Simulation summary

formula  space group  system  method  remark  theoretical smallest direct gap [eV]  measured
ordered Ti₀.₅Zr₀.₅O₂  #119  -  GW (G0W0 from PBE)  -  4.059  Ti0.5Zr0.5O2 (alloy, Pbcn): band gap 3.65 eV (diffuse reflectance at room temperature)
Ge₂ScSbTe₅  #160  -  rev-vdW-DF2  doubtful: the gap is so narrow that the bands may be crossed or inverted  0.154  -
MoW₂O₉  #65  +3% uniaxial strain along [001], other dimensions held  PBE0  -  2.741  -
HCl  #107  at 4 GPa  HSE06@PBE  -  6.804  -
BeZn3S4  P3m1  -  LDA  -  2.461  -
GaAl₂N₃  #71  -  GW (G0W0 from PBE)  -  4.245  GaAl2N3 (alloy, P63mc): band gap 4.87 eV (film, optical transmittance and reflectance)
PtP₂SnSe₆  #5  +1% uniaxial strain along [001]  rev-vdW-DF2  -  0.755  -
Li4SrN2  I41/amd  -1% biaxial strain in the (001) plane  PBEsol+D3(BJ)  -  1.265  -
rhombohedral BaTiO₃  #160  -2.4% uniaxial strain along [1-100]  GGA-PBE  -  2.982  unstrained BaTiO3 (tetragonal, P4mm): smallest direct gap 3.05 eV (single crystal, 298 K, from k^2 extrapolation, optical absorption edge)
ScGaNb2O8  C222  -  HSE  -  3.332  -
K2NiF4-type Sr₂SnO₄  #139  -2.4% biaxial strain in the (100) plane  GGA-PBE  -  3.609  unstrained Sr2SnO4 (Cmce): optical gap 4.6 eV (roughly, at an unstated temperature, by optical absorption)
YTlOSe  #25  +0.8% biaxial strain in the (010) plane  GGA-PBE  -  1.345  -